First-principles data

Ni2AsSe2, sheet, two layers, parallel, Se over As | DFT-LDA | WF 5.40 eV
Ga2InAsPSb [Pmm2, No. 25], 1 + 1 superlattice | DFT (PBEsol) | volume per atom 25.3 Å^3/atom
GeSSe [C2/m, No. 12] | SCAN+rVV10 | electron effective mass 0.55 mₑ
RhW [Pmma, No. 51] | AM05 | volume per atom 14.2 Å^3/atom
InPdV4 [Cmmm, No. 65] | DFT (PBEsol) | average DOS within approximately ±0.4 eV of the Fermi level 0.932 states/eV per atom
InGaSe2, sheet | r²SCAN+D3(BJ) (remark: doubtful) | valence band maximum below the vacuum level 6.06 eV
RhCoLa2Sr2 [C2/m, No. 12], 2 + 2 superlattice | SevenNet-l3i5 (machine-learned potential) | formation energy from the elements -0.29 eV per atom
Ni4GeSi [P4/mmm, No. 123] | MACE-MPA-0 (machine-learned potential) | formation energy from the elements -0.29 eV per atom
Bi2Ru3Ti2 [R3m, No. 160] | BLYP | electron effective mass 0.75 mₑ
SnNiSb2 [P3m1, No. 156] | DFT-LDA | reflectance (589 nm) 51.98 % | refractive index n (λ = 589 nm) 2.674 | optical extinction coefficient at a wavelength of 589 nm 2.963 | refractive index n (λ = 193 nm) 0.918 | optical extinction coefficient at a wavelength of 193 nm 1.889
MgNbFeCo [P4/nmm], 1 + 1 superlattice | DFT-LDA | formation energy from the elements -0.09 eV per atom
A15 Nb3Ge | HSE06 hybrid DFT | volume per atom 16.9 Å^3/atom; vs experiment: volume 17.25 Å³/atom (diffraction)